DFT results

We ran PET-OMat-S (machine-learned potential) on hexagonal Zr3Cu3SiGe2 (space group #189) (remark: without LO-TO splitting) and found that its top zone-centre optical mode is 288 cm-1.

We ran PBEsol on TaNi5 (space group P-62m) (-3% uniaxial strain along [0001]) and found that its lowest zone-centre optic mode frequency (negative when imaginary) is 152.6 cm-1.

When orthorhombic BeCdSeTe (space group #25) (+0.5% biaxial strain parallel to (100)) is calculated with PBEsol, the lowest zone-centre optic mode frequency (negative when imaginary) is 64.60 cm-1.

We ran WC on NiAs-type PtSn (space group #194) (+0.8% biaxial strain parallel to (11-20)) and found that its average DOS within approximately ±0.2 eV of the Fermi level is 0.385 states/eV per atom, its average vF is 9.400 10⁵ m/s, its strain energy Es is 1.168 meV per atom and its mean in-plane normal stress in the tension-positive convention is 1.206 GPa.

We ran DSH on aluminum arsenide and found that its calculated E_gap is 2.24 eV. Measurements on AlAs (F-43m) find a band gap of 2.16 eV (approximate).

We ran PBEsol on rhombohedral ordered Sn1.5Ge1.5N4 (space group #166) and found that its lowest zone-centre optic mode frequency (negative when imaginary) is 128.4 cm-1.

We ran MACE-MPA-0 (machine-learned potential) on hexagonal vanadium monoselenide (space group #194) (-2% strain applied along the [0001] axis) (remark: not the ground state) and found that its average volume per atom is 17.9 Å^3/atom. Experimentally, unstrained VSe (P63/mmc) has a volume of 16.59 Å³/atom (diffraction).

We ran MACE-MPA-0+D3(BJ) (machine-learned potential) on monoclinic In2ZnSnN4 (space group #6) and found that its compression modulus is 130 GPa.

We ran PBEsol on cubic CoPdNi4 (space group #216) and found that its lowest zone-centre optic mode frequency (negative when imaginary) is -28.13 cm-1.

When rhombohedral barium bismuthate is calculated with SevenNet-l3i5 (machine-learned potential) (remark: without LO-TO splitting), the top zone-centre optical mode is 457 cm-1. In experiments on BaBiO3 (breathing-distorted perovskite, C2/m), the highest zone-centre phonon is 565 cm⁻¹ (Raman scattering).

We ran HISS on LaMn2Si2 (space group I4/mmm) (remark: doubtful; without LO-TO splitting) and found that its top zone-centre optical mode is 360 cm-1.

We ran HSE06 on monoclinic Ta3Ag2Au (space group #12) and found that its average volume per atom is 17.3 Å^3/atom.